DFT results

formula	symmetry	system	method	remark	result	observed
tetragonal Bi$_{2}$Mg$_{2}$NaRb	P4mm	-	DFT (r2SCAN)	-	C44 6.42 GPa; polycrystalline Poisson's ratio ν (Hill average) 0.248; polycrystalline longitudinal sound velocity 2.567 km/s; transverse acoustic velocity v$_{T}$ in polycrystalline form 1.486 km/s; Debye characteristic temperature from elastic data 151.8 K	-
(001)-oriented orthorhombic Ag$_{2}$Pd surface	Pnma	thickness t = 9.1 Å	hybrid DFT (HSE06)	-	calculated VBM–CBM gap 0.00 eV	-
juangodoyite Na2CuC2O6	P21/c	Mg substituting for Na, 1 in 8	DFT-PBEsol	-	highest spin magnetic moment among all atomic sites 0.527 Bohr magnetons	-
ScAl5N6	P31m	(10-10) surface, 14.3 Å film	DFT-PBEsol	-	electron affinity (EA) 2.95 eV	-
hexagonal MnSn$_{2}$Zr$_{6}$	P$\bar{6}$2m	neutral Mn antisite on the Sn site, 27-atom supercell, referenced to the pure elements	DFT-PBEsol	-	defect formation enthalpy ΔH$_{f}$ 2.49 eV	-
MnFe7	Cmmm	-	DFT (LDA)	-	magnetic moment per atom 2.04 μ_B/atom	-
chalcostibite CuS$_{2}$Sb	-	Ge at the S position (3-fold site), 1 out of 16	r²SCAN+SOC	doubtful	substitutional energy 2.21 eV	-
rhombohedral AgCu$_{3}$In$_{4}$Te$_{8}$	R3m	-	PET-MAD-S 1.6 (machine-learned potential)	-	bulk modulus B 42 GPa	-
cubic Ge$_{3}$Mn$_{5}$	Im$\bar{3}$m	-	DFT (r2SCAN)	-	electronic density of states near the Fermi level (within about 0.4 eV) 0.737 states/eV per atom; spin polarisation near the Fermi level -31.03 %; highest spin magnetic moment among all atomic sites 3.644 Bohr magnetons	Ge3Mn5 (hexagonal D8_8 Mn5Si3-type, P63/mcm): ordered moment = 2.6 μB (for Mn, magnetometry)
pyrite-type PdSe$_{2}$	-	Bi at the Pd position, 1 out of 8	DFT-PBEsol	-	substitutional energy 1.04 eV	-
monoclinic In$_{4}$S$_{3}$Te	Pm	-	DFT (r2SCAN)	-	formation energy -0.60 eV per atom	-
orthorhombic Al$_{2}$NP	Pmc2$_{1}$	-	DFT (r2SCAN)	-	length of lattice vector a 3.470 angstrom; unit cell dimension b 6.047 angstrom; cell length c 5.623 angstrom	-
(110)-oriented orthorhombic BiSn$_{2}$Sr$_{2}$ surface	Cmmm	thickness t = 8.7 Å	r²SCAN+SOC	-	electron work function 3.22 eV	-
BaSiO3	P212121	(001) surface, 12.4 Å film	PBEsol+D3	doubtful: it includes the strain energy of another functional's geometry	surface formation energy 0.65 J m⁻²	-
cubic Fe$_{4}$MgTi	F$\bar{4}$3m	Zr at the Ti position, 1 out of 4	r²SCAN+rVV10	doubtful	electronic density of states near the Fermi level (within about 0.4 eV) 0.777 states/eV per atom; spin polarisation near the Fermi level -49.21 %; total spin magnetic moment of the cell 30.54 Bohr magnetons; highest spin magnetic moment among all atomic sites 2.506 Bohr magnetons	-
ScTi2Fe3	P4/mmm	-	DFT (r2SCAN)	-	formation energy -0.10 eV per atom	-